First-principles data

| Compound | Space group | System | Functional | Remark | Mean atomic volume [A^3/atom] | experiment |
|---|---|---|---|---|---|---|
| monoclinic ordered GeS0.25Se0.75 | Pm | (001) plane strained biaxially by -1.6% | rev-vdW-DF2 | - | 22.4 | - |
| monoclinic ScVMo2 | P2/m | - | GGA-PBE | - | 16.3 | - |
| Be3Mn | Pm-3m | - | PET-OMat-S (machine-learned potential) | - | 8.6 | - |
| tetragonal Mn2Fe2PtNi5 | P4mm | +0.5% strain applied along the [001] axis | GGA-PBE | - | 12.2 | - |
| cubic Li2CuSb | Fm-3m | - | GGA-PBE | - | 16.1 | - |
| rhombohedral Ti2CN | R-3m | - | PET-OMat-S (machine-learned potential) | - | 9.9 | - |
| MgSnP2 | Ima2 | - | GGA-PBE | - | 22.0 | - |
| face-centered cubic elemental antimony | - | - | GGA-PBEsol | - | 26.3 | volume = 24.49 Å³/atom (diffraction) |
| rhombohedral CoCu5Sn6 | R-3 | (0001) plane strained biaxially by +1.5% | GGA-PBE | - | 19.2 | - |
| monoclinic Pd2GeBi | Cm | -1% strain applied along the [100] axis | PET-MAD-S 1.6 (machine-learned potential) | - | 19.4 | - |
| Ta2Nb2AsP3 | C2 | +2% uniaxial strain along [100] | GGA-PBE | - | 16.5 | - |
| MoSSe | P-6m2 | - | GFN1-xTB (tight binding) | doubtful: it relaxed to a cell whose proportions differ from the given one's by over 8% | 19.0 | - |